Task: estimate the MACE-MPA-0 (machine-learned potential) result for TaV2N3 (space group P-6m2).
Answer: isotropic shear modulus μ (Hill approximation) 98.52 GPa, E_Hill 261.7 GPa, elastic stiffness constant C11 429.3 GPa, elastic stiffness constant C12 176.8 GPa, elastic stiffness constant C13 147.8 GPa and elastic stiffness constant C33 483.0 GPa

Task: estimate the DFT (LDA) result for Pb3SnTe4 (space group Cmmm).
Answer: isotropic shear modulus μ (Hill approximation) 32.14 GPa, E_Hill 79.07 GPa, Hill-averaged Poisson ratio 0.230, longitudinal wave velocity of the polycrystalline aggregate 3.346 km s⁻¹ and vt (polycrystal) 1.981 km s⁻¹

Q: What does MACE-MPA-0 (machine-learned potential) give for Sr2ZrTiO6 (space group Amm2)?
A: The isotropic shear modulus μ (Hill approximation) is 46.63 GPa, the E_Hill is 124.2 GPa, the Hill-averaged Poisson ratio is 0.332, the longitudinal wave velocity of the polycrystalline aggregate is 6.125 km s⁻¹, the vt (polycrystal) is 3.075 km s⁻¹ and the Debye temperature from elastic constants is 427.9 K.

Q: What does PET-OMat-S (machine-learned potential) give for Ti6SeS5 (space group P-6m2)?
A: The isotropic shear modulus μ (Hill approximation) is 96.88 GPa, the E_Hill is 234.0 GPa, the elastic stiffness constant C11 is 206.9 GPa, the elastic stiffness constant C12 is 59.10 GPa, the elastic stiffness constant C13 is 104.9 GPa and the elastic stiffness constant C33 is 286.9 GPa.

Q: What does DFT (LDA) give for PbBiO2Cl (space group Cmcm)?
A: The isotropic shear modulus μ (Hill approximation) is 25.72 GPa and the E_Hill is 67.82 GPa.

Task: estimate the PET-OMAD-S (machine-learned potential) result for HgZn3S2Se2 (space group P3m1).
Answer: isotropic shear modulus μ (Hill approximation) 25.11 GPa, E_Hill 66.56 GPa, elastic stiffness constant C11 93.28 GPa, elastic stiffness constant C12 48.09 GPa, elastic stiffness constant C13 41.72 GPa and elastic stiffness constant C33 124.5 GPa

Task: estimate the DFT-PBEsol result for delafossite copper indium oxide (space group R-3m).
Answer: isotropic shear modulus μ (Hill approximation) 37.06 GPa, E_Hill 101.8 GPa, elastic stiffness constant C11 178.1 GPa, elastic stiffness constant C12 77.74 GPa and elastic stiffness constant C13 109.1 GPa

Q: What does GFN1-xTB (tight binding) give for ordered InP0.5As0.5 (space group I-42d)?
A: The isotropic shear modulus μ (Hill approximation) is 19.53 GPa, the E_Hill is 52.83 GPa, the elastic stiffness constant C11 is 76.53 GPa, the elastic stiffness constant C12 is 50.77 GPa, the elastic stiffness constant C13 is 51.26 GPa and the elastic stiffness constant C33 is 76.62 GPa.

Q: What does DFT-PBEsol give for monoclinic Ba2BiTaO6?
A: The isotropic shear modulus μ (Hill approximation) is 45.25 GPa, the E_Hill is 122.0 GPa, the Hill-averaged Poisson ratio is 0.349, the longitudinal wave velocity of the polycrystalline aggregate is 4.891 km s⁻¹ and the vt (polycrystal) is 2.358 km s⁻¹.

Q: What does MACE-MPA-0 (machine-learned potential) give for RuCo2PtSi8 (space group Pmmm)?
A: The isotropic shear modulus μ (Hill approximation) is 33.28 GPa and the E_Hill is 93.39 GPa.

Task: estimate the PET-OMat-S+D3(BJ) (machine-learned potential) result for Cd2MgTe3 (space group I-4m2).
Answer: isotropic shear modulus μ (Hill approximation) 10.93 GPa, E_Hill 29.92 GPa, elastic stiffness constant C11 56.95 GPa, elastic stiffness constant C12 24.14 GPa, elastic stiffness constant C13 33.86 GPa and elastic stiffness constant C33 44.98 GPa

Task: estimate the CHGNet 0.3.0 (machine-learned potential) result for α-PbO2-type magnesium fluoride.
Answer: isotropic shear modulus μ (Hill approximation) 39.38 GPa, E_Hill 102.2 GPa, ω_max(Γ) of the simulation cell 468.8 cm-1, Hill-averaged Poisson ratio 0.297, longitudinal wave velocity of the polycrystalline aggregate 6.652 km s⁻¹ and vt (polycrystal) 3.572 km s⁻¹
When MgF2 (P42/mnm) is measured, the shear modulus is 54.7 GPa (298 K, ultrasonic pulse superposition). When MgF2 (rutile, P42/mnm) is measured, the longitudinal speed of sound is 7.41 km/s (polycrystal, 298 K, ultrasonic pulse) and the transverse speed of sound is 4.14 km/s (polycrystal). When MgF2 (tetragonal, P42/mnm) is measured, the Young's modulus is 117 GPa (ceramic) and the Poisson's ratio is 0.271.

Q: What does PET-OMAD-S+D3(BJ) (machine-learned potential) give for ordered AlSb0.5As0.5 (space group Ima2)?
A: The isotropic shear modulus μ (Hill approximation) is 31.61 GPa, the E_Hill is 80.97 GPa, the ω_max(Γ) of the simulation cell is 371.1 cm-1 and the total-energy difference E − E(ordered P-4m2) is 4.234 meV atom⁻¹.

Task: estimate the DFT-PBEsol result for ordered CuGa0.5Al0.5O2 (space group P-3m1).
Answer: isotropic shear modulus μ (Hill approximation) 70.33 GPa, E_Hill 185.9 GPa, elastic stiffness constant C11 266.9 GPa, elastic stiffness constant C12 83.56 GPa and elastic stiffness constant C13 102.6 GPa

Task: estimate the PET-OMat-S (machine-learned potential) result for Li2AlPTe (space group P4/mmm).
Answer: isotropic shear modulus μ (Hill approximation) 21.94 GPa, E_Hill 56.07 GPa, elastic stiffness constant C11 93.76 GPa, elastic stiffness constant C12 70.04 GPa, elastic stiffness constant C13 7.86 GPa and elastic stiffness constant C33 57.99 GPa

Task: estimate the DFT-PBEsol result for ordered Mg0.1Cd0.1Zn0.8O (space group P3m1).
Answer: isotropic shear modulus μ (Hill approximation) 37.10 GPa, E_Hill 102.1 GPa, elastic stiffness constant C11 189.8 GPa, elastic stiffness constant C12 114.6 GPa and elastic stiffness constant C13 104.9 GPa

Q: What does SevenNet-l3i5 (machine-learned potential) give for Cu3Au-type VIr3?
A: The isotropic shear modulus μ (Hill approximation) is 153.2 GPa, the E_Hill is 396.3 GPa, the elastic stiffness constant C11 is 451.8 GPa, the elastic stiffness constant C12 is 253.1 GPa, the elastic stiffness constant C44 is 204.9 GPa and the Hill-averaged Poisson ratio is 0.293.

Task: estimate the PET-OMat-S (machine-learned potential) result for TaCrN2 (space group P3m1).
Answer: isotropic shear modulus μ (Hill approximation) 43.38 GPa, E_Hill 121.5 GPa, elastic stiffness constant C11 268.6 GPa, elastic stiffness constant C12 180.3 GPa, elastic stiffness constant C13 149.8 GPa and elastic stiffness constant C33 331.2 GPa

Task: estimate the PET-OMat-S (machine-learned potential) result for Co3Ni2Si10 (space group I4/mmm).
Answer: isotropic shear modulus μ (Hill approximation) 53.83 GPa, E_Hill 144.7 GPa, elastic stiffness constant C11 234.5 GPa, elastic stiffness constant C12 101.7 GPa, elastic stiffness constant C13 129.5 GPa and elastic stiffness constant C33 202.3 GPa

Task: estimate the DFT-PBE result for strontium zirconate (space group Pm-3m) (pressure: 12 GPa).
Answer: isotropic shear modulus μ (Hill approximation) 104.1 GPa, E_Hill 266.6 GPa, elastic stiffness constant C11 414.0 GPa, elastic stiffness constant C12 97.35 GPa and elastic stiffness constant C44 78.10 GPa
In the lab, SrZrO3 (perovskite, Pnma) shows a Young's modulus of 169.5 GPa (ceramic, pressureless sintered, nanoindentation).

Task: estimate the DFT-PBEsol result for cuprous oxide (space group Pn-3m).
Answer: isotropic shear modulus μ (Hill approximation) 4.38 GPa, E_Hill 13.01 GPa, elastic stiffness constant C11 144.8 GPa, elastic stiffness constant C12 128.4 GPa and elastic stiffness constant C44 2.81 GPa
In experiments on it, the shear modulus is 10.3 GPa (Cu2O type, 293 K, Hill average from single-crystal elastic constants, ultrasonic pulse), the Young's modulus is 30.12 GPa, the C11 is 121 GPa (cuprite, simple cubic, quoted earlier experiment), the C12 is 100.3 GPa (pulse-echo) and the C44 is 10.9 GPa (4 K, ultrasonic pulse echo).

Q: What does PET-OMat-S (machine-learned potential) give for CoAg2Al (space group P3m1)?
A: The isotropic shear modulus μ (Hill approximation) is 35.80 GPa, the E_Hill is 96.35 GPa, the elastic stiffness constant C11 is 153.4 GPa, the elastic stiffness constant C12 is 89.56 GPa, the elastic stiffness constant C13 is 68.83 GPa and the elastic stiffness constant C33 is 175.4 GPa.

Q: What does PET-OMAD-S+D3(BJ) (machine-learned potential) give for ordered In0.25Ga0.75Se (space group P3m1)?
A: The isotropic shear modulus μ (Hill approximation) is 21.89 GPa, the E_Hill is 54.80 GPa, the elastic stiffness constant C11 is 88.78 GPa, the elastic stiffness constant C12 is 28.53 GPa, the elastic stiffness constant C13 is 14.71 GPa and the elastic stiffness constant C33 is 52.95 GPa.

Q: What does MACE-MPA-0+D3(BJ) (machine-learned potential) give for ordered Cd0.25Zn0.75O (space group R3m)?
A: The isotropic shear modulus μ (Hill approximation) is 30.33 GPa, the E_Hill is 83.91 GPa, the elastic stiffness constant C11 is 170.1 GPa, the elastic stiffness constant C12 is 90.86 GPa, the elastic stiffness constant C13 is 87.42 GPa and the elastic stiffness constant C33 is 209.4 GPa.